Calculated properties

Task: estimate the DFT-PBE result for ordered BaSe$_{0.5}$S$_{0.5}$ (P4/mmm) ((001)-plane biaxial strain: +3.6%).
Answer: calculated band gap E$_{g}$ 2.0 eV

Experiment gives unstrained ZnSe (F-43m) a band gap of 2.82 eV.
Task: estimate the HSE06@PBE result for zinc(II) selenide (F$\bar{4}$3m) (in the unit cell of ZnS).
Answer: calculated band gap E$_{g}$ 2.9 eV

Task: estimate the DFT-PBE result for GaAl5N6 (P31m) (+1% biaxial strain in the (11-20) plane).
Answer: calculated band gap E$_{g}$ 3.5 eV

Task: estimate the HSE06@PBE result for In$_{2}$GaAl$_{3}$N$_{6}$ (P3m1) (under 5 GPa).
Answer: calculated band gap E$_{g}$ 2.2 eV

When unstrained WSe2 (2H, P63/mmc) is measured, the band gap is 1.2 eV.
Q: What does PBE0 give for 2H-WSe2 (P63/mmc) (+2% uniaxial strain along [11-20])?
A: The calculated band gap E$_{g}$ is 2.0 eV.

Task: estimate the rev-vdW-DF2 result for TiSi$_{2}$C$_{3}$ (P3m1).
Answer: calculated band gap E$_{g}$ 0.0 eV

Task: estimate the mBJ result for Ag2H2OSe (Pm) (on the lattice of Ag2H2OS).
Answer: calculated band gap E$_{g}$ 0.9 eV

Experiment gives As2S3 (phase not stated) a band gap of 2.5 eV (single crystal, indirect, optical absorption).
Q: What does RPBE+D3 give for diarsenic trisulfide (C2/m)?
A: The calculated band gap E$_{g}$ is 1.0 eV.

Task: estimate the r2SCAN+D4 result for Bi$_{3}$AsSe$_{3}$Te$_{3}$ (R3m) (in the unit cell of Bi$_{3}$SbSe$_{3}$Te$_{3}$).
Answer: calculated band gap E$_{g}$ 0.4 eV

Q: What does DFT-HSE06 give for beta-niobium oxide phosphate (Pnma)?
A: The calculated band gap E$_{g}$ is 3.8 eV.

In the lab, Ta2O5 (Amm2) at ambient pressure shows a band gap of 4.0 eV (powder, diffuse reflectance).
Q: What does HSE06@PBE give for Ta2O5 (I4/mmm) (at 10 GPa)?
A: The calculated band gap E$_{g}$ is 3.7 eV.

Task: estimate the HSEsol result for ScInGa$_{2}$O$_{6}$ (P3m1) (under 6 GPa).
Answer: calculated band gap E$_{g}$ 3.8 eV